We ran DFT (LDA) on Mg2MnFeO6 [P4/mmm] (remark: doubtful: it includes the strain energy of another functional's geometry) and found that its energy of formation is -2.0 eV/atom.
When CuIn4 [C2/m] is calculated with RPBE (remark: doubtful: it includes the strain energy of another functional's geometry), the energy of formation is 0.1 eV/atom.
We ran optB88-vdW on W2MoGeSi5 [Cm] and found that its energy of formation is -0.1 eV/atom.
We ran MACE-MPA-0 (machine-learned potential) on K2PbSnCl6 [P4/mmm] and found that its energy of formation is -1.5 eV/atom.
We ran DFT-PBEsol on TaFeGe [P-62m] (FM state) and found that its energy of formation is -0.4 eV/atom.
We ran PET-MAD-S 1.6 (machine-learned potential) on Ru3Mo5 [C2/m] and found that its energy of formation is 0.1 eV/atom.
When KScTi2O6 [Amm2] is calculated with DFT-PBEsol, the energy of formation is -3.0 eV/atom.
We ran vdW-DF2 on stannite Cu2ZnGeSe4 [I-42m] (remark: doubtful: it includes the strain energy of another functional's geometry) and found that its energy of formation is -0.2 eV/atom.
We ran DFT-r2SCAN on Sr2HfSnO6 [I4/m] (remark: doubtful: it includes the strain energy of another functional's geometry) and found that its energy of formation is -3.2 eV/atom.
When Cu2AsCl [P4mm] is calculated with DFT (LDA) (remark: doubtful: it includes the strain energy of another functional's geometry), the energy of formation is -0.1 eV/atom.
We ran r²SCAN+rVV10 on ZrNbC2 [R-3m] (remark: doubtful: it includes the strain energy of another functional's geometry) and found that its energy of formation is -0.9 eV/atom.
We ran DFT-PBE on CdZnC2S6 [R-3] and found that its energy of formation is 0.0 eV/atom.
We ran MS2 on CuSeS [Pca2_1] (remark: doubtful: it includes the strain energy of another functional's geometry) and found that its energy of formation is 0.0 eV/atom.
When Li2FeS3 [Cm] is calculated with DFT-PBEsol, the energy of formation is -0.7 eV/atom.
We ran DFT (LDA) on GeBi2Se2Te2 [R3m] and found that its energy of formation is -0.2 eV/atom.
When VWSe4 [P-6m2] is calculated with DFT (LDA) (remark: doubtful: it includes the strain energy of another functional's geometry), the energy of formation is -0.7 eV/atom.
We ran DFT-PBE on GeSi11 [Cm] and found that its energy of formation is 0.0 eV/atom.
When ordered Co2Ge0.25Si0.75 [Pm] is calculated with DFT-r2SCAN (remark: doubtful: it includes the strain energy of another functional's geometry), the energy of formation is -0.2 eV/atom.
When DyNbO4 [I41/amd] is calculated with DFT-PBEsol, the energy of formation is -3.1 eV/atom.
When Sr2TiSnO6 [P4/mmm] is calculated with WC (remark: doubtful: it includes the strain energy of another functional's geometry), the energy of formation is -2.8 eV/atom.
We ran rev-vdW-DF2 on ordered W0.5Mo0.5O3 [P2_1/m] and found that its energy of formation is -2.1 eV/atom.
When Mg2TiSiO6 [R3] is calculated with SevenNet-0 (machine-learned potential), the energy of formation is -2.8 eV/atom.
We ran DFT-r2SCAN on LaNi2P2 [I4/mmm] (remark: doubtful: it includes the strain energy of another functional's geometry) and found that its energy of formation is -1.0 eV/atom.
We ran DFT-PBE on Er4Fe5Co3 [P-6m2] and found that its energy of formation is -0.2 eV/atom.
We ran DFT-PBEsol on LaRh2Ge2 [I4/mmm] and found that its energy of formation is -0.9 eV/atom.
When InAuO [Cmme] is calculated with DFT-PBEsol (remark: doubtful: it includes the strain energy of another functional's geometry), the energy of formation is -0.2 eV/atom.
When ordered SnS0.2Se0.8 [R-3m] is calculated with DFT-PBE, the energy of formation is -0.4 eV/atom.
We ran DFT-PBE on Cu2ZnHfSe4 [I-42m] (remark: doubtful: it includes the strain energy of another functional's geometry) and found that its energy of formation is -0.6 eV/atom.
When cubic germanium telluride is calculated with DFT-r2SCAN, the energy of formation is 0.0 eV/atom. Measurements on GeTe (R3m) find a formation enthalpy of -49.5 kJ/mol (powder, 298 K).
When YAl3O6 [R-3] is calculated with r²SCAN+rVV10 (remark: doubtful: it includes the strain energy of another functional's geometry), the energy of formation is -3.5 eV/atom.
We ran PBE+D3(BJ) on Ti2Pd3AlI2 [I-4m2] and found that its energy of formation is -0.6 eV/atom.
When NiCuAl2 [P4/mmm] is calculated with DFT-PBE, the energy of formation is -0.4 eV/atom.